Calculated properties

YB2 (I4/mmm) | DFT-PBEsol | volume: 15.0 Å³ per atom [experiment: YB2 (P6/mmm): volume 11.98 Å³/atom (diffraction)]
Cu3Au-type PdCu3, +1.6% biaxial strain parallel to (001), zero out-of-plane strain | optB86b-vdW (remark: doubtful) | mean Fermi velocity: 6.863 10⁵ m/s
ZnTe (zinc telluride) (F-43m), under uniaxial strain of +3% in the [111] direction | DFT-PBEsol | mean electron mass: 0.08 electron masses [experiment: unstrained ZnTe (F-43m): electron mass 0.13 m_e]
zinc blende AlP (F-43m), under uniaxial strain of +2% in the [001] direction | HSE06@PBE | computed band gap: 2.23 eV [experiment: unstrained AlP (zincblende, F-43m): band gap 2.45 eV (298 K, indirect)]
rock-salt BaS (Fm-3m), -1% biaxial strain in the (001) plane | PBE+D3 (remark: doubtful) | mean electron mass: 0.40 electron masses
Li3Sb (Fm-3m) | DFT-PBEsol (remark: without LO-TO splitting) | top optical phonon: 344 cm⁻¹
Mo3Ag (Pm-3n) | MACE-MPA-0 (machine-learned potential) | bulk modulus: 270 GPa
LaYO3 (P3m1), at 3 GPa | PET-MAD-S 1.6 (machine-learned potential) | mean lattice thermal conductivity at 300 K: 4.369 W/(m K) | lattice thermal conductivity across the c axis at 300 K: 4.492 W/(m K) | lattice thermal conductivity along the c axis at 300 K: 4.122 W/(m K) | mean lattice thermal conductivity at 300 K with a single isotope of each element: 4.370 W/(m K)